* HgZnSeTe (P3m1), (11-20) surface, 8.5 Å film: PET-OMAD-S (machine-learned potential) surface formation energy 0.1 J/m²
* ZrTiS4 (P-3m1), neutral Zr-on-Ti antisite, 24-atom cell: r2SCAN+D3(BJ) mean outward displacement of first-shell atoms from the defect site 0.093 Å, maximum host-atom displacement 0.093 Å
* rock-salt SrS: r2SCAN electron effective mass 0.42 m₀
* ScGaO₃ (R32, No. 155): MACE-MPA-0+D3(BJ) (machine-learned potential) formation enthalpy -2.9 eV per atom
* γ-GaSe (R3m), sheet, 3 layers: PBE+D4 calculated lowest direct band-gap energy E_dir 1.234 eV [experiment: GaSe (R3m): band gap 3.0 eV (film, doped, 2 layers, 77 K, Scanning tunnelling spectroscopy)]
* Y₂Sc₃N₅ (Immm, No. 71), (010) slab, film thickness 7.0 Å: PBEsol (remark: doubtful: the gap is so narrow that the bands may be crossed or inverted) calculated bandgap 0.1 eV
* SiO₂ (I4̄, No. 82), (110) slab, film thickness 12.5 Å: PBE0@PBE ionization potential 9.9 eV [experiment: SiO2 (amorphous): ionisation energy 9.4 eV]
* wurtzite AlP (P63mc), (11-20) surface, 5.8 Å film: WC (remark: doubtful: it includes the strain energy of another functional's geometry) surface formation energy 1.0 J/m²
* ordered KMgSb₀.₅As₀.₅ (C2/c, No. 15), Te-on-As substitution, sublattice concentration 1/4: LAK (remark: doubtful: it includes the strain energy of another functional's geometry) energy of substitution 0.8 eV
* HfPdSi (Pnma, No. 62), (010) slab, film thickness 5.8 Å: PET-OMAD-S (machine-learned potential) surface formation energy 2.3 J/m²
* ZrPtSi (F4̄3m, No. 216), neutral Li at an interstitial site, 24-atom simulation cell: PBEsol maximum host-atom displacement 0.071 Å
* Pd₁₂InPb₃ (Im3̄m, No. 229): MACE-MPA-0 (machine-learned potential) bulk elastic modulus 133 GPa
* In₂GaSbAs₂ (P3m1, No. 156), (112̄0) slab, film thickness 8.6 Å: PET-OMat-S (machine-learned potential) surface formation energy 0.3 J/m²
* Au (Fm-3m), (111) surface, 11.8 Å film: EAM (force field) surface formation energy 1.2 J/m² [experiment: Au (Fm-3m): mean surface energy 1.39 J/m² (polycrystal)]
* ordered W₀.₅Mo₀.₅Se₀.₅Te₁.₅ (P3m1, No. 156), As-on-Te substitution (site 2 of 3), sublattice concentration 1/12: rev-vdW-DF2 energy of substitution 0.6 eV
* MgHfZrO5 (Amm2): PBEsol theoretical density 5.872 g/cm^3, average nearest-neighbor distance 2.016 Å, lattice parameter along the a axis 10.39 Å, b-axis length 3.949 Å, lattice parameter c 10.31 Å, average distance from Zr to its 6 nearest neighbors 2.100 Å
* tolbachite (CuCl2) (C2/m), sheet, 2 layers: PBE+D3(BJ) magnetic moment 0.3 μB per atom
* MgMnO₂ (C2/m, No. 12), neutral antisite Mn on the Mg sublattice, 32-atom simulation cell: r2SCAN mean outward displacement of first-shell atoms from the defect site 0.059 Å, maximum host-atom displacement 0.062 Å
* Ta₆SnPb (Pm3̄, No. 200): WC (remark: doubtful) D(E) averaged from about 0.4 eV below to about 0.4 eV above EF 0.895 states/eV per atom
* Na₃Y₂InS₆ (C2/m, No. 12): PBEsol calculated bandgap 1.9 eV
* NiAg₂Cu₂Al₅ (Cm, No. 8), (010) slab, film thickness 8.2 Å: PBEsol average nearest-neighbor distance 2.471 Å, z_max − z_min of the slab's atomic positions 6.399 Å, smallest interatomic separation 2.361 Å
* ordered GaTe₀.₅Se₀.₅ (R3m, No. 160), two-dimensional (2D) nanosheet, 3-layer stack: PBE hole conductivity effective mass (directional harmonic mean) 1.188 m₀
* Li₂Te, thin film exposing the (111) face, thickness of about 11 Å, with substitution of the outermost Li by Cu: PBE ionization potential 5.0 eV
* ordered TiSi₀.₅Ge₀.₅ (C2/m, No. 12): PBEsol D(E) averaged from about 0.4 eV below to about 0.4 eV above EF 0.632 states/eV per atom